First-principles data

Zr3Ba2O8 in C2/m, No. 12 / AM05 / computed largest gap near E_F: 3.877 eV / computed gap between the highest occupied and lowest unoccupied levels: 3.877 eV
HgCd5Se3Te3 in P3m1, No. 156, neutral V_Se defect (site 2 of 3), 36-atom cell / HSEsol / computed largest gap near E_F: 0.603 eV / computed gap between the highest occupied and lowest unoccupied levels: 0.603 eV
zircon-type ZrSiO4, Rh_Zr defect, 1 in 6 / PBEsol0 (remark: doubtful: the moment doesn't fit the electron count, so bands are partly filled on this k-mesh) / computed largest gap near E_F: 1.767 eV / computed gap between the highest occupied and lowest unoccupied levels: 0.000 eV / net magnetic moment of the simulation cell (spin only): 3.5 μ_B / maximum atom-resolved spin moment: 2.097 μ_B [experiment: undoped ZrSiO4 (body-centred tetragonal, I41/amd): band gap 6.5 eV (approximate experimental value)]
beta-FeSi2, Hf_Fe defect (site 2 of 2), 1 in 16 / HSE06 / computed largest gap near E_F: 0.974 eV / computed gap between the highest occupied and lowest unoccupied levels: 0.974 eV [experiment: undoped FeSi2 (β, Cmce): band gap 0.85 eV (direct)]
roquesite (InCuS2) / r2SCAN0 / computed largest gap near E_F: 2.260 eV / computed gap between the highest occupied and lowest unoccupied levels: 2.260 eV [experiment: band gap 1.5 eV (chalcopyrite, 298 K)]
PtFr2Cl6 in Fm-3m, No. 225, Br_Cl defect, 1 in 24 / Hartree-Fock / computed largest gap near E_F: 10.39 eV / computed gap between the highest occupied and lowest unoccupied levels: 10.39 eV
chalcopyrite AlCuTe2, Sn_Cu defect, 1 in 10 / PBEsol+D3(BJ) / computed largest gap near E_F: 0.967 eV / computed gap between the highest occupied and lowest unoccupied levels: 0.000 eV [experiment: undoped AlCuTe2 (I-42d): band gap 2.06 eV]
ilmenite-type TiNiO3, Hf_Ni defect, 1 in 8 / r2SCAN0 (remark: not the ground state) / computed largest gap near E_F: 3.663 eV / computed gap between the highest occupied and lowest unoccupied levels: 0.000 eV / net magnetic moment of the simulation cell (spin only): 12 μ_B / maximum atom-resolved spin moment: 1.756 μ_B
orthorhombic SiS2 / MS-B86bl / computed largest gap near E_F: 3.279 eV / computed gap between the highest occupied and lowest unoccupied levels: 3.279 eV
ZnCrAlS4 in Imma, Ga substituting for Al, 1 in 4 / PBEsol / computed largest gap near E_F: 0.470 eV / computed gap between the highest occupied and lowest unoccupied levels: 0.470 eV
CoY6I10 in P-1, No. 2, neutral Y_I defect (site 3 of 5), 34-atom cell / r2SCAN+rVV10 / computed largest gap near E_F: 0.280 eV / computed gap between the highest occupied and lowest unoccupied levels: 0.219 eV
HgCd3Se4 in Pm, No. 6, Au_Cd defect (site 1 of 3), 1 in 12 / HSE06 / computed largest gap near E_F: 0.473 eV / maximum atom-resolved spin moment: 0.173 μ_B
tetragonal HfSrO3, Pt_Hf defect, 12.5% Pt / evGW0@r2SCAN / computed largest gap near E_F: 4.642 eV / computed gap between the highest occupied and lowest unoccupied levels: 4.642 eV [experiment: undoped HfSrO3 (cubic perovskite, Pm-3m): band gap 6.1 eV]
HgCd2MgTe4 in I-4, No. 82 / MS-B86bl / computed largest gap near E_F: 0.903 eV / computed gap between the highest occupied and lowest unoccupied levels: 0.903 eV
AlNaSe2 in C2/m, No. 12, neutral V_Se defect (4-fold site), 32-atom cell / HSE06 / computed largest gap near E_F: 2.742 eV / computed gap between the highest occupied and lowest unoccupied levels: 2.742 eV
VInO4-V / HISS / computed largest gap near E_F: 3.701 eV / computed gap between the highest occupied and lowest unoccupied levels: 3.701 eV
pyrite-type GeN2 in Pa-3, No. 205, Au_Ge defect, 1 in 8 / HSE06 (remark: doubtful: the run may have ended in a false, metastable or unconverged electronic or spin state) / computed largest gap near E_F: 1.432 eV / computed gap between the highest occupied and lowest unoccupied levels: 0.000 eV / net magnetic moment of the simulation cell (spin only): 0.250 μ_B / maximum atom-resolved spin moment: 0.103 μ_B
SnI2 in C2/m, S substituting for I (site 2 of 3), 1 in 18 / optB88-vdW / computed largest gap near E_F: 1.488 eV / computed gap between the highest occupied and lowest unoccupied levels: 0.000 eV [experiment: undoped SnI2 (C2/m): band gap 2.4 eV]
NaLuRuH6 in F-43m, neutral Na vacancy, 36-atom cell / r2SCANh / computed largest gap near E_F: 2.976 eV / computed gap between the highest occupied and lowest unoccupied levels: 0.000 eV / net magnetic moment of the simulation cell (spin only): 1 μ_B / maximum atom-resolved spin moment: 0.214 μ_B
In5NP4 in I-4, No. 82, neutral In_P defect, 30-atom cell / N12 / computed largest gap near E_F: 0.223 eV / computed gap between the highest occupied and lowest unoccupied levels: 0.076 eV
Ge3Zr2TiO9 in P3, Ga substituting for Ge (site 2 of 3), 1 in 9 / LDA (remark: doubtful) / computed largest gap near E_F: 1.121 eV
FeLiC2O6 in R-3, No. 148 / DD-PBE0 (remark: not the ground state) / computed largest gap near E_F: 3.579 eV / computed gap between the highest occupied and lowest unoccupied levels: 3.579 eV / maximum atom-resolved spin moment: 4.197 μ_B
ZrNa2Se3 in C2/m, No. 12, Ca_Na defect (site 1 of 3), 1 in 12 / SOGGA / computed largest gap near E_F: 1.193 eV / computed gap between the highest occupied and lowest unoccupied levels: 0.000 eV
Sn2HfGeO8 in Cm, No. 8, neutral V_O defect (site 6 of 8), 36-atom cell / r2SCAN+rVV10 (remark: doubtful) / computed largest gap near E_F: 1.571 eV